Simulation summary

We ran r2SCAN+rVV10 on HfN (space group Fm-3m) (lattice fixed to that of NbN) and found that its electronic density of states near the Fermi level (within about 0.2 eV) is 0.265 states/eV per atom and its mean carrier speed at the Fermi energy is 12.14 10⁵ m/s.
When Ba3Sn2Te7 (space group I4/mmm) is calculated with DFT-r2SCAN (remark: doubtful), the electronic density of states near the Fermi level (within about 0.4 eV) is 0.314 states/eV per atom.
We ran DFT-r2SCAN on a 2D sheet of CdI2 and found that its lowest Γ-point phonon frequency excluding acoustic modes (imaginary reported as negative) is 49.53 1/cm.
We ran DFT-PBEsol on InF3 (space group P-3m1) (on the lattice of LuF3) (remark: doubtful) and found that its avg. NN distance rNN is 2.177 angstrom and its average of the 8 shortest interatomic distances from the In site is 2.214 angstrom.
We ran PET-MAD-S 1.6 (machine-learned potential) on YSc4GaN6 (space group Cmmm) and found that its ΔHf is -1.76 eV/atom.
When YNiSb (space group F-43m) is calculated with DFT-r2SCAN, the calculated E_gap is 0.40 eV.
When Mg4SnN4 (space group P-43m) is calculated with HSEsol, the calculated E_gap is 1.83 eV.
When Cr2VC2 (space group Cmcm) is calculated with DFT-PBE, the magnetic moment per atom is 0.00 Bohr magnetons per atom.
When double perovskite Ba2NiMoO6 (space group Fm-3m) is calculated with DFT-PBE (remark: not the ground state), the magnetic moment per atom is 0.20 Bohr magnetons per atom.
In experiments on BP (F-43m), the volume is 11.68 Å³/atom (diffraction). When c-BP is calculated with DFT-r2SCAN, the cell volume per atom is 11.7 A^3/atom.
When HfZr2Se6 (space group P-3m1) is calculated with DFT-PBEsol, the calculated density is 6.805 g/cm3, the avg. NN distance rNN is 2.762 angstrom, the cell length a is 4.332 angstrom, the c is 12.53 angstrom and the average of the 4 shortest interatomic distances from the Se site is 2.823 angstrom.
When GaIn3O6 (space group Cm) (+0.8% biaxial strain in the (001) plane) is calculated with DFT (LDA), the conduction-band effective mass is 0.16 m_0.
When FeCo2NiB4 (space group Amm2) (+2.4% uniaxial strain along [001], other dimensions held) is calculated with DFT-PBEsol, the magnetic moment per atom is 0.04 Bohr magnetons per atom.
We ran DFT-PBE on BiRuFe2O6 (space group R3) and found that its magnetic moment per atom is 0.10 Bohr magnetons per atom.
In the lab, unstrained SnSe2 (P-3m1) shows a volume of 25.73 Å³/atom (diffraction). We ran SevenNet-0+D3(BJ) (machine-learned potential) on CdI2-type SnSe2 (biaxially strained by -3% in the (0001) plane) and found that its cell volume per atom is 24.3 A^3/atom.
We ran DFT-r2SCAN on VN (space group P63mc) (at 9 GPa) (remark: doubtful: it includes the strain energy of another functional's geometry) and found that its enthalpy relative to the rock-salt phase is 273.5 meV/atom.
We ran DFT-r2SCAN on a sheet of NbZrS2Te2 and found that its vacuum work function is 4.88 eV.
In experiments on unstrained Cs2SnI6 (Fm-3m), the volume is 43.67 Å³/atom (293 K, diffraction). We ran PBEsol+D3 on vacancy-ordered double perovskite Cs2SnI6 (biaxially strained by +1.5% in the (001) plane) and found that its cell volume per atom is 41.2 A^3/atom.
When YHfCoNi (space group Pmc21) (ε_[100] = +0.8%, uniaxial) is calculated with DFT-PBEsol, the calculated E_gap is 0.00 eV.
We ran PBE+D3(BJ) on Ti4S3Se3Te2 (space group Pm) (remark: doubtful) and found that its electronic density of states near the Fermi level (within about 0.4 eV) is 0.605 states/eV per atom.
We ran GFN1-xTB (tight binding) on In2PAs (space group P-4m2) (ε_[001] = +4.5%, uniaxial) and found that its cell volume per atom is 27.5 A^3/atom.
We ran DFT-PBE on Li4RuIrO6 (space group C2) (+1.6% biaxial strain in the (010) plane) and found that its cell volume per atom is 9.4 A^3/atom.
We ran DFT-HSE06 on SrPbRu2O6 (space group Pmma) (Pmma atomic arrangement with 67% mixed pairs) and found that its calculated E_gap is 0.00 eV.
When Pb4SSeTe2 (space group Pm) is calculated with rev-vdW-DF2, the cell volume per atom is 31.7 A^3/atom.
When half-Heusler ZrCoBi is calculated with DFT (LDA) (remark: without LO-TO splitting), the ω_max(Γ) is 227 1/cm.
When SnGeSi4N8 (space group Pm) is calculated with PBE+D3, the conduction-band effective mass is 0.47 m_0.
We ran PET-OMAD-S (machine-learned potential) on In2AlGaAs4 (space group P3m1) and found that its cell volume per atom is 25.5 A^3/atom.
When a 2D sheet of Sn3GeSSe7 is calculated with PBE+D3(BJ) (remark: doubtful), the IP is 6.06 eV.
When In2Ga6Te3Se5 (space group P3m1) (at 1 GPa) is calculated with HSE06@PBE, the calculated E_gap is 1.04 eV.
When Ga2TeSe (space group P3m1) (biaxially strained by +0.8% in the (0001) plane) is calculated with PBE+D3(BJ), the E_strain is 0.885 meV/atom and the average in-plane stress (tensile positive) is 0.730 GPa.
When Sc2CaHfO6 (space group R3) is calculated with DFT-PBEsol (remark: doubtful: it includes the strain energy of another functional's geometry), the ΔHf is -3.53 eV/atom.
When CdHgSeTe (space group R3m) (ε_[0001] = -0.5%, uniaxial) is calculated with Stillinger-Weber (force field), the E_strain is 0.138 meV/atom and the longitudinal stress in uniaxial tension (+) or compression (−) is -0.289 GPa.